Calculated properties

## TiNbMn4 in No. 186
PET-OMat-S (machine-learned potential) results
atomic volume: 13 A^3/atom

## CsSnI2Cl in No. 123
DFT (PBEsol) results
atomic volume: 42 A^3/atom

## Cu2SnS3 in Cc
DFT (PBEsol) results
atomic volume: 20 A^3/atom
expt.: volume 20.11 Å³/atom (diffraction)

## α-calcium fluoride
DFT (PBE) results
atomic volume: 14 A^3/atom
expt.: volume 13.59 Å³/atom (298 K, diffraction)

## Zn2In2Se3S in P4/mmm
r2SCAN meta-GGA results
atomic volume: 21 A^3/atom

## GeSi2O6 in No. 15
MACE-MPA-0 (machine-learned potential) results
atomic volume: 11 A^3/atom

## InGa2Al3P6 in Cm
MACE-MPA-0+D3(BJ) (machine-learned potential) results
atomic volume: 21 A^3/atom

## Ga2Al2Sb3As in P3m1
DFT (PBEsol) results
atomic volume: 27 A^3/atom

## half-Heusler TiPtGe in No. 216
DFT (PBE) results
atomic volume: 18 A^3/atom

## TaAsO5 in C2/c
DFT (PBEsol) results
atomic volume: 14 A^3/atom

## ordered Ge0.5Si0.5O2 in No. 20
DFT-LDA results
atomic volume: 13 A^3/atom

## ordered W0.875Mo0.125 in No. 115
GFN1-xTB (tight binding) results
atomic volume: 18 A^3/atom

## ordered Hf0.25Ti0.75O2 in No. 71
DFT (PBEsol) results
atomic volume: 11 A^3/atom

## CdPbSSe in No. 160
PET-OMAD-S (machine-learned potential) results
atomic volume: 24 A^3/atom

## TaSiC2 in R3m
DFT (PBE) results
atomic volume: 12 A^3/atom

## Zr4CN in Cmmm
DFT (PBEsol) results
atomic volume: 16 A^3/atom